Computed values

Calculations on Sr-åkermanite (strontium magnesium disilicate) [P-42_1m] with r2SCAN, Reuss's bound at 300 K yield a bulk modulus (Reuss bound) at 300 K calculated with r²SCAN of 90.3 GPa. In experiments on Sr2MgSi2O7 (P-421m), the bulk modulus is 107 GPa (high-pressure synchrotron X-ray diffraction). With r2SCAN, Reuss's bound at 300 K, we obtain for tetragonal Ca4TiGe3N8 [P-4] a bulk modulus (Reuss bound) at 300 K calculated with r²SCAN of 101.8 GPa. Calculations on tetragonal BaCu2SeS [P4/nmm] with r2SCAN, Reuss's bound at 300 K yield a bulk modulus (Reuss bound) at 300 K calculated with r²SCAN of 60.5 GPa. With r2SCAN, Reuss's bound at 300 K, we obtain for tetragonal NaPd2In [I4/mmm] a bulk modulus (Reuss bound) at 300 K calculated with r²SCAN of 86.5 GPa. With r2SCAN, Reuss's bound at 300 K, we obtain for orthorhombic lead bismuth oxyiodide [Cmcm] a bulk modulus (Reuss bound) at 300 K calculated with r²SCAN of 38 GPa. Experiment gives PbBiO2I (tetragonal Sillen X, I4/mmm) a bulk modulus of 43 GPa (powder, 300 K, high-pressure synchrotron XRD). With r2SCAN, Reuss's bound at 300 K, we obtain for Cu2Al2Si3P7 [C2] a bulk modulus (Reuss bound) at 300 K calculated with r²SCAN of 96.2 GPa. With r2SCAN, Reuss's bound at 300 K, we obtain for cubic Ru2TiSi [Fm-3m] a bulk modulus (Reuss bound) at 300 K calculated with r²SCAN of 258 GPa. With r2SCAN+rVV10, Reuss's bound at 300 K, we obtain for sphalerite zinc(II) selenide a bulk modulus (Reuss bound) at 300 K calculated with r²SCAN of 66.1 GPa. Measurements on it find a bulk modulus of 62 GPa (zincblende, ultrasonic). Calculations on tetragonal LiScHf2N4 [I-4m2] with r2SCAN, Reuss's bound at 300 K yield a bulk modulus (Reuss bound) at 300 K calculated with r²SCAN of 204 GPa. With r2SCAN, Reuss's bound at 300 K, we obtain for calcite-type AlBO3 [R-3c] a bulk modulus (Reuss bound) at 300 K calculated with r²SCAN of 211.8 GPa. Experiment gives AlBO3 (R-3c) a bulk modulus of 207.2 GPa (synchrotron powder XRD in a diamond anvil cell at room temperature). With r2SCAN, Reuss's bound at 300 K, we obtain for monoclinic Ta4Ni4GeSi3 [Pm] a bulk modulus (Reuss bound) at 300 K calculated with r²SCAN of 223.8 GPa. With r2SCAN, Reuss's bound at 300 K, we obtain for orthorhombic ScZr [Pmmn] a bulk modulus (Reuss bound) at 300 K calculated with r²SCAN of 73 GPa.